First-principles data

## orthorhombic silicon monotelluride [Cmc2_1, #36]
rVV10 results
remark: without LO-TO splitting
ω_max(Γ): 474 cm⁻¹

## orthorhombic cobalt arsenide Co5As [Cmmm, #65]
MACE-MPA-0 (machine-learned potential) results
remark: without LO-TO splitting
ω_max(Γ): 227 cm⁻¹

## A15 Mo3Ir
PET-OMat-S (machine-learned potential) results
remark: without LO-TO splitting
ω_max(Γ): 265 cm⁻¹

## rhombohedral intermetallic Sr2MgAl [R3m, #160]
DFT-PBEsol results
remark: without LO-TO splitting
ω_max(Γ): 283 cm⁻¹

## tetragonal Y2VAsO8 [I-4m2, #119]
DFT-r2SCAN results
remark: without LO-TO splitting
ω_max(Γ): 912 cm⁻¹

## tetragonal magnesium acetylide [P4_2/mnm, #136], (001) biaxial strain, ε_∥ = +1%, ε_⊥ = 0
DFT-PBEsol results
remark: without LO-TO splitting
ω_max(Γ): 1915 cm⁻¹

## tetragonal SrMo2Si2C [P4/mmm, #123]
DFT-PBEsol results
remark: without LO-TO splitting
ω_max(Γ): 572 cm⁻¹

## CdI2-type SiS2 [P-3m1], +3% biaxial strain in the (0001) plane
MACE-MPA-0+D3(BJ) (machine-learned potential) results
remark: without LO-TO splitting
ω_max(Γ): 465 cm⁻¹
experimental value: unstrained SiS2 (bulk chain structure of edge-sharing tetrahedra, Ibam): highest zone-centre phonon 630 cm⁻¹ (Raman)